First-principles data

[r2SCAN+D4] Rh2TiSn (space group I4/mmm): length of lattice vector a = 4.107 angstrom, lattice constant c = 7.294 angstrom
[optB86b-vdW] Bi2MnTe4 (space group R-3m) (remark: without LO-TO splitting): highest phonon wavenumber at q = 0 (without LO–TO splitting) = 147 cm⁻¹
[DFT (LDA)] YbPO4 (space group I41/amd) (remark: without LO-TO splitting): highest phonon wavenumber at q = 0 (without LO–TO splitting) = 1059 cm⁻¹ [experiment: highest zone-centre phonon = 1065 cm⁻¹ (295 K, micro-Raman)]
[optB86b-vdW] SbSBr (space group Pnma): cell volume per atom = 26.6 Å^3/atom [experiment: volume = 26.01 Å³/atom (diffraction)]
[HSE06+D3] LiNbO3-type LiTaO3: cell volume per atom = 10.2 Å^3/atom [experiment: volume = 10.56 Å³/atom (diffraction)]
[PBE+D3] rock-salt BaS (space group Fm-3m): cell volume per atom = 32.2 Å^3/atom [experiment: volume = 32.58 Å³/atom (diffraction)]
[r2SCAN+D3] B3 BeTe: isotropic modulus of rigidity = 43.8 GPa, isotropic modulus of elasticity E = 106 GPa, isotropic Poisson's ratio = 0.211, elastic stiffness c11 = 104 GPa, elastic stiffness c12 = 39.9 GPa, elastic stiffness c13 = 39.9 GPa [experiment: BeTe (F-43m): C11 = 89 GPa (film, Raman frequencies of folded acoustic phonons)]
[RPBE] β-PbO2 (space group P42/mnm): length of lattice vector a = 5.159 angstrom, lattice constant c = 3.450 angstrom [experiment: a = 4.95 Å]